We ran GAM on UCs2S4 (I4/mmm) and found that its formation energy is -1.16 eV/atom. We ran MS2 on La2Au6In (Fm-3m) (remark: doubtful: it includes the strain energy of another functional's geometry) and found that its formation energy is -0.53 eV/atom. We ran LAK on Hf2TeSe6 (P-31m) (remark: doubtful: it includes the strain energy of another functional's geometry) and found that its formation energy is -0.93 eV/atom. When CsBr3 (R-3m) is calculated with r2SCAN, the formation energy is -1.17 eV/atom. Experimentally, CsBr3 (Pnma) has a formation enthalpy of -432.6 kJ/mol (298.15 K, National Bureau of Standards evaluation of measurements). We ran PET-OMAD-S (machine-learned potential) on In5Al3P4Sb4 (R3m) and found that its formation energy is -0.15 eV/atom. When NbTa2TiS8 (P2/m) is calculated with rVV10, the formation energy is -1.23 eV/atom. We ran r2SCAN on RhRb5SeO2 (P4/mmm) and found that its formation energy is -1.15 eV/atom. When ordered In4.5Al1.5O (P-3m1) is calculated with r2SCAN (remark: doubtful: it includes the strain energy of another functional's geometry), the formation energy is -0.11 eV/atom.